Calculated properties

rhombohedral InGaZnO$_{4}$ (IGZO) (space group R3m, no. 160), -2% uniaxial strain along [0001]
functional: PBEsol0
calculated band-gap energy: 3.70 eV
experimental value: unstrained InGaZnO4 (R-3m): band gap 3.27 eV (powder, optical gap)

monoclinic BiTaO$_{4}$ (bismuth tantalate) (space group C2/c, no. 15)
functional: SevenNet-0 (machine-learned potential)
ΔH$_{f}$: -2.25 eV per atom

rhombohedral SrPbF$_{6}$ (strontium hexafluoroplumbate) (space group R-3, no. 148), +6.75% shear strain between [1-100] and [11-20]
functional: r²SCAN
mean nearest-neighbour distance: 2.113 Å
shortest center-to-vertex distance in the Pb coordination polyhedron: 2.066 Å
maximum first-shell Pb–neighbour separation r$_{max}$: 2.077 Å

rhombohedral In$_{7}$N$_{3}$Sb$_{4}$ (space group R3, no. 146)
functional: AM05
remark: doubtful: it includes the strain energy of another functional's geometry
ΔH$_{f}$: 0.08 eV per atom

monoclinic HfV$_{4}$ (space group C2/m, no. 12), on the lattice of HfNb4
functional: DFT-LDA
N(E) within ~0.2 eV of E$_{F}$: 1.850 states/eV per atom

tetragonal AlInMgS$_{4}$ (space group I-4, no. 82)
functional: PET-OMAD-S (machine-learned potential)
atomic volume: 23.4 A^3/atom

monoclinic O$_{6}$Ra$_{2}$SrW (space group C2/m, no. 12)
functional: GGA-PBEsol
remark: doubtful
hole conductivity effective mass (directional harmonic mean): 3.653 m0

tetragonal GaIr$_{2}$Pd (space group P4/mmm, no. 123), on the lattice of Ir2NiGa
functional: HSE
remark: without LO-TO splitting
highest optical phonon frequency at Γ: 292 1/cm

orthorhombic NiPY$_{2}$ (space group Amm2, no. 38)
functional: SevenNet-0 (machine-learned potential)
bulk modulus K: 82 GPa

monoclinic HgSSeTe (space group C2/m, no. 12)
functional: DFT-LDA
remark: doubtful: it includes the strain energy of another functional's geometry
ΔH$_{f}$: -0.11 eV per atom

NaCuO (space group I4/mmm)
functional: HSEsol
calculated band-gap energy: 2.67 eV

tetragonal Ag$_{2}$CuS$_{4}$Sn (space group I-4, no. 82)
functional: DFT-LDA
calculated band-gap energy: 0.00 eV

orthorhombic Cd$_{2}$PbTe$_{3}$ (space group Imm2, no. 44)
functional: MACE-MPA-0 (machine-learned potential)
remark: doubtful: the cell is unstable against strain in DFT
bulk modulus K: 30 GPa

TiPdNiSn (space group F-43m)
functional: GGA-PBEsol
remark: without LO-TO splitting
highest optical phonon frequency at Γ: 194 1/cm

cubic AgLiS (space group F-43m, no. 216)
functional: HSE
calculated direct band gap: 1.044 eV

cubic BAs (space group F-43m), -1% uniaxial strain along [001]
functional: GFN1-xTB (tight binding)
atomic volume: 13.0 A^3/atom
experimental value: unstrained BAs (F-43m): volume 13.63 Å³/atom (diffraction)